Simulation summary

At the HSE06 level, BeTlBr3 (space group C2/m, No. 12) shows an atomic volume of 32 Å^3/atom. At the r2SCAN+D3(BJ) level, tin ditelluride (SnTe2) (space group R-3m, No. 166) shows an atomic volume of 31 Å^3/atom. At the PBEsol level, Hf3ZrIr4Sb4 (space group P-42m) shows an atomic volume of 21 Å^3/atom. According to SevenNet-0 (machine-learned potential), MgZn2Te3 (space group C2221, No. 20) has an atomic volume of 31 Å^3/atom. At the r2SCAN level, HfTiAu8Zn6 (space group Cmmm, No. 65) shows an atomic volume of 16 Å^3/atom. At the PBEsol level, ordered Si0.5Ge0.5 (space group C2/m, No. 12) shows an atomic volume of 21 Å^3/atom. According to r2SCAN, Rb2Be8As5P (space group P2/m, No. 10) has an atomic volume of 18 Å^3/atom. In experiments on ThCl4 (I41/amd), the volume is 26.98 Å³/atom (diffraction). According to r2SCAN, thorium chloride (ThCl4) (space group I41/a, No. 88) has an atomic volume of 27 Å^3/atom.